Simulation summary

| formula | space group | system | functional | result | lab value |
|---|---|---|---|---|---|
| TiTaW2 | F-43m | - | r2SCAN | lattice parameter a 6.397 angstrom; mass per unit volume 15.14 g/cm^3; mean nearest-neighbour (NN) spacing 2.770 angstrom; shortest interatomic distance d_min 2.770 angstrom | - |
| La6CoZn2 | P-62m | Au substituting for Zn, 1 in 6 | r2SCAN | lattice parameter a 8.763 angstrom; lattice constant c 3.840 angstrom; average nearest-neighbor distance at the 11-coordinate dopant site 3.435 angstrom; relative change in volume per atom 0.130 % | - |
| CsRbHgTe | F-43m | selenium substitutional on tellurium, 1-in-8 replacement | r2SCAN | lattice parameter a 8.778 angstrom; average nearest-neighbor distance at the 8-coordinate dopant site 3.681 angstrom; relative change in volume per atom -1.545 % | - |
| hexagonal GaTe | P63/mmc | - | r2SCAN+D3(BJ) | lattice parameter a 4.069 angstrom; lattice constant c 17.01 angstrom | a = 4.06, c = 16.96 Å (GaS type) |
| Ga3NPAs | P3m1 | antimony substitutional on arsenic (site 1 of 2), 1-in-8 replacement | r2SCAN | lattice parameter a 3.713 angstrom; lattice constant c 18.25 angstrom; average nearest-neighbor distance at the 4-coordinate dopant site 2.524 angstrom; relative change in volume per atom 1.321 % | - |
| HfCoPtIn | R3m | mercury substitutional on indium, 1-in-8 replacement | PBEsol | lattice parameter a 4.511 angstrom; lattice constant c 11.06 angstrom; average nearest-neighbor distance at the 8-coordinate dopant site 2.796 angstrom; relative change in volume per atom -0.144 % | - |
| Hf2Sn2S3Se5 | P3m1 | Br substituting for Se (site 3 of 5), 1 in 15 | r2SCAN+D3(BJ) | lattice parameter a 3.732 angstrom; lattice constant c 24.52 angstrom; average nearest-neighbor distance at the 3-coordinate dopant site 2.817 angstrom; relative change in volume per atom 0.033 % | - |
| Ti8C4O3 | C2/m | - | r2SCAN | lattice parameter a 8.569 angstrom; b 8.603 angstrom; lattice constant c 6.043 angstrom | - |
| Cd3HgSe4 | Pmn21 | - | HSE06 | lattice parameter a 8.706 angstrom; b 7.537 angstrom; lattice constant c 7.104 angstrom; mass per unit volume 6.083 g/cm^3; mean nearest-neighbour (NN) spacing 2.661 angstrom; shortest interatomic distance d_min 2.657 angstrom | - |
| Pd2Si | P31m | arsenic substitutional on palladium (4-fold site), 1-in-18 replacement | r2SCAN | lattice parameter a 6.520 angstrom; lattice constant c 3.541 angstrom; average nearest-neighbor distance at the 4-coordinate dopant site 2.565 angstrom; relative change in volume per atom 2.377 % | - |
| Ir5Rh3 | P4/mmm | - | r2SCAN | lattice parameter a 2.711 angstrom; lattice constant c 15.35 angstrom | - |
| SrHgGeSe4 | Ama2 | - | r2SCAN | lattice parameter a 10.95 angstrom; b 10.85 angstrom; lattice constant c 6.717 angstrom | a = 10.838, b = 10.746, c = 6.638 Å (293 K, diffraction, on the paper's own axes) |
| Co2Pt3Ni | P-3m1 | - | r2SCAN | lattice parameter a 5.321 angstrom; lattice constant c 6.534 angstrom; mass per unit volume 15.79 g/cm^3; mean nearest-neighbour (NN) spacing 2.589 angstrom; shortest interatomic distance d_min 2.588 angstrom | - |
| MgIrO4 | Pnc2 | - | r2SCAN | lattice parameter a 5.168 angstrom; b 4.455 angstrom; lattice constant c 5.510 angstrom | - |
| La2Ni3IrSn4 | C222 | aluminum substitutional on tin (site 2 of 3), 1-in-12 replacement | PBEsol | lattice parameter a 6.230 angstrom; b 6.230 angstrom; lattice constant c 10.29 angstrom; average nearest-neighbor distance at the 4-coordinate dopant site 2.478 angstrom; relative change in volume per atom -1.066 % | - |
| Ba3AuAg3 | - | (100)-oriented film, ca. 11 Å thick, in the ordered crystal's own setting | PBEsol | lattice parameter a 4.657 angstrom; b 16.91 angstrom; mean nearest-neighbour (NN) spacing 3.013 angstrom; out-of-plane distance between the outermost atoms 9.648 angstrom | - |
| Cu4P3Se4 | P-1 | silicon substitutional on phosphorus (site 2 of 3), 1-in-12 replacement | r2SCAN | lattice parameter a 6.467 angstrom; b 7.092 angstrom; lattice constant c 10.60 angstrom; average nearest-neighbor distance at the 4-coordinate dopant site 2.269 angstrom; relative change in volume per atom 0.026 % | - |
| Ta6FeRu | C2/m | - | r2SCAN | lattice parameter a 9.012 angstrom; b 6.434 angstrom; lattice constant c 9.029 angstrom; mass per unit volume 15.77 g/cm^3; mean nearest-neighbour (NN) spacing 2.737 angstrom; conventional unit cell angle β 90.03 degrees | - |
| CaPtSi | P21/c | - | r2SCAN | lattice parameter a 5.941 angstrom; b 5.883 angstrom; lattice constant c 7.707 angstrom; mass per unit volume 7.325 g/cm^3; mean nearest-neighbour (NN) spacing 2.553 angstrom; conventional unit cell angle β 117.6 degrees | a = 5.889 Å (polycrystal, Rietveld refinement, on the paper's own axes) |
| ordered Hf0.2Zr0.8Se1.4Te0.6 | P3m1 | bismuth substitutional on zirconium (site 1 of 4), with 25% bismuth | r2SCAN+D3(BJ) | lattice parameter a 3.848 angstrom; lattice constant c 32.45 angstrom; average nearest-neighbor distance at the 6-coordinate dopant site 2.975 angstrom; relative change in volume per atom 2.513 % | - |
| V3Ru2 | P4/mmm | - | r2SCAN | lattice parameter a 2.975 angstrom; lattice constant c 14.98 angstrom; mass per unit volume 8.897 g/cm^3; mean nearest-neighbour (NN) spacing 2.563 angstrom; shortest interatomic distance d_min 2.546 angstrom | - |
| ordered Pt2Ge0.2Si0.8 | P-1 | arsenic substitutional on silicon (site 2 of 2), 1-in-8 replacement | r2SCAN | lattice parameter a 4.128 angstrom; b 5.578 angstrom; lattice constant c 10.75 angstrom; average nearest-neighbor distance at the 8-coordinate dopant site 2.594 angstrom; relative change in volume per atom 1.009 % | - |
| RhAgP2O8 | P-1 | - | r2SCAN | lattice parameter a 4.763 angstrom; b 4.763 angstrom; lattice constant c 6.931 angstrom | - |
| NiAl2O4 | I41/amd | Co substituting for Ni, 1 in 4 | PBEsol | lattice parameter a 5.708 angstrom; lattice constant c 8.077 angstrom; average nearest-neighbor distance at the 4-coordinate dopant site 1.937 angstrom; relative change in volume per atom 0.180 % | - |